Crystal, Space group, Case, Method, Remark, Result, lab value
MgV4S8, F-43m, "(001) surface, 4.9 Å film", r2SCAN, -, net spin moment 0.46 Bohr magnetons per atom, -
Cr3Si-type Ti3Pt, -, "Ir-for-Pt substitution (Ir_{Pt}), 12.5% Ir doping", PBEsol, -, mean density of states in a window of roughly ±0.4 eV centred on EF 1.226 states/eV per atom, -
PdCoO2 delafossite (11-20), -, 7.0 Å thick film, PBEsol, -, mean nearest-neighbour (NN) spacing 1.880 angstrom; vertical distance between the film's topmost and bottommost nuclei 5.599 angstrom; minimum nearest-neighbour distance 1.806 angstrom, -
bixbyite In2O3, "Ia-3, #206", "Ni-for-In substitution (Ni_{In}) (site 1 of 2), 1 out of 16", HSE06, doubtful, computed largest eigenvalue gap in the neighborhood of the Fermi level 1.142 eV, "undoped In2O3 (cubic bixbyite, Ia-3): band gap 2.9 eV"
rhombohedral ZrTeHI, "R3m, #160", "2D sheet, 1-layer slab", rVV10, -, cleavage energy Ecl 0.42 J/m^2, -
tetragonal Hf3Si2, "P4/mbm, #127", -, r2SCAN+SOC, -, mean density of states in a window of roughly ±0.4 eV centred on EF 0.618 states/eV per atom, -
Fe11RuSi2, Pm, middle pair, r2SCAN, -, shortest Ru···Ru pair distance d_min 4.050 angstrom, -
triclinic Rb2InBiBr4Cl2, "P1, #1", -, PBEsol, -, enthalpy of formation -1.32 eV atom⁻¹, -
Fe3Si4, C2/m, "(010) surface, 5.4 Å film", MS1, doubtful, mean density of states in a window of roughly ±0.2 eV centred on EF 0.498 states/eV per atom; DOS spin polarization near EF -27.79 %; largest local magnetic moment (spin contribution) 2.413 μ_B, -
orthorhombic FePd3Cu (001), "Cmcm, #63", 3.9 Å thick film, PBEsol, -, γ_surf 1.99 J/m^2, -
Pd3PtGe2, C2/c, -, PBEsol, -, mean density of states in a window of roughly ±0.4 eV centred on EF 0.212 states/eV per atom, -
orthorhombic Hf4Cu4Sn2Si2As3P, "Fmm2, #42", -, r2SCAN, -, mean separation ⟨d⟩ between phosphorus and its 8 closest neighbors 2.607 angstrom, -
orthorhombic ZnSiO3, "Ibam, #72", "Bi-for-Si substitution (Bi_{Si}), 1 out of 8", r2SCAN+rVV10, -, net spin magnetisation per cell 1 μ_B; largest local magnetic moment (spin contribution) 0.222 μ_B, -
Fe6Co3Pt2Ni, P4mm, -, SevenNet-0 (machine-learned potential), -, Hill-averaged shear modulus GH 58.50 GPa; Young's modulus (Voigt–Reuss–Hill average) 152.6 GPa; stiffness matrix element C11 197.8 GPa; stiffness matrix element C12 81.59 GPa; stiffness matrix element C13 107.0 GPa; stiffness matrix element C33 181.4 GPa, -
monoclinic Ag2CuIn4, "C2/m, #12", -, HSE03, -, computed bandgap 0.00 eV, -
hexagonal LiMnBO3, -, "Pb-for-Li substitution (Pb_{Li}), 1 out of 6", HSE06, not the ground state, ΔE_sub 5.70 eV, -
β-PbO, -, "Si-for-Pb substitution (Si_{Pb}), 1 out of 16", r2SCAN+rVV10, -, a 5.863 angstrom; cell length b 5.416 angstrom; c-axis length 4.783 angstrom; average of the 4 shortest interatomic distances from the doping site 2.057 angstrom; ΔV/V (per-atom volumes) -1.311 %, -
tetragonal In2SnTe, "I-42d, #122", "P-for-Sn substitution (P_{Sn}), 1 out of 8", PBEsol, doubtful, ΔE_sub -0.16 eV, -
rhombohedral Cr3PdN, "R-3m, #166", "Ni-for-Pd substitution (Ni_{Pd}), 1 out of 7", PBEsol, -, a 5.344 angstrom; c-axis length 6.538 angstrom; average of the 12 shortest interatomic distances from the doping site 2.586 angstrom, -
Hg2SeTe, Fdd2, -, optPBE-vdW, -, volume 34.3 Å³ per atom, -
Ag4AlGa, Pmc21, -, MS-B86bl, -, mean density of states in a window of roughly ±0.4 eV centred on EF 0.275 states/eV per atom, -
Cs2ThCl6, Fm-3m, "(111) surface, 12.3 Å film", r2SCAN, -, conduction band minimum below the vacuum level 2.05 eV, -
monoclinic MgMnBi2S4Br2 (110), "C2/m, #12", 11.1 Å thick film, HISS, not the ground state, ionization energy 6.64 eV, -
trigonal V2Nb2C3Si, "P3m1, #156", "Ta-for-vanadium substitution (Ta_{V}) (site 3 of 4), 8.33% Ta doping", HSE06, -, mean density of states in a window of roughly ±0.4 eV centred on EF 0.388 states/eV per atom, -
tetragonal HfMnPd6, "P4/mmm, #123", -, WC, -, mean density of states in a window of roughly ±0.4 eV centred on EF 0.728 states/eV per atom; DOS spin polarization near EF 11.70 %; largest local magnetic moment (spin contribution) 4.012 μ_B, -
triclinic La6PtSe3S2, "P-1, #2", "neutral C in an interstitial position (C_{i}), 36-atom host supercell", r2SCAN, -, largest displacement of a host atom 0.573 angstrom, -
orthorhombic Cs4Cu3AgO4, "Fmm2, #42", -, PBEsol, -, CBM effective mass 0.37 m_e, -
TiRhAl5, P4/mmm, "neutral Ti vacancy, 28-atom cell", mBEEF, -, mean density of states in a window of roughly ±0.4 eV centred on EF 0.340 states/eV per atom, -
triclinic Ta2WMoSe8, "P1, #1", "As-for-Se substitution (As_{Se}) (site 7 of 8), 1 out of 16", PET-MAD-S 1.6 (machine-learned potential), doubtful: it includes the strain energy of another functional's geometry, ΔE_sub 1.62 eV, -
monoclinic Co2Ni2Ge3Si5, "Cm, #8", -, r2SCAN, -, a 12.81 angstrom; cell length b 3.842 angstrom; c-axis length 6.668 angstrom; interaxial angle β in the conventional cell 99.95 degrees, -
tetragonal SrNi4In2 (101), "I4/mcm, #140", 13.8 Å thick film, r2SCAN, -, mean density of states in a window of roughly ±0.2 eV centred on EF 0.827 states/eV per atom, -
cubic AgAl7, "Fm-3m, #225", "Cd-for-Ag substitution (Cd_{Ag}), 1 out of 4", r2SCAN+SOC, doubtful, mean density of states in a window of roughly ±0.4 eV centred on EF 0.316 states/eV per atom, -